First-principles data

At the GGA-PBEsol level, the indium nitride InN shows a volume of 15.5 Å³ per atom. In the lab, InN (P63mc) shows a volume of 15.39 Å³/atom (diffraction).